DFT results

With HSEsol, we obtain for Cs$_{3}$Sb$_{2}$Br$_{9}$ (cesium antimony bromide) [P$\bar{3}$m1] a theoretical least direct gap of 2.36 eV, a theoretical band gap with spin-orbit coupling of 2.18 eV, a density of 4.35 g/cm³ and an energy above competing phases of -30 meV/atom. When it is measured, the optical gap is 2.3 eV (powder) and the band gap is 2.36 eV (trigonal). Calculations on GaRuO$_{4}$ [P$\bar{4}$2$_{1}$m] with DFT-r2SCAN yield a theoretical least direct gap of 0.31 eV.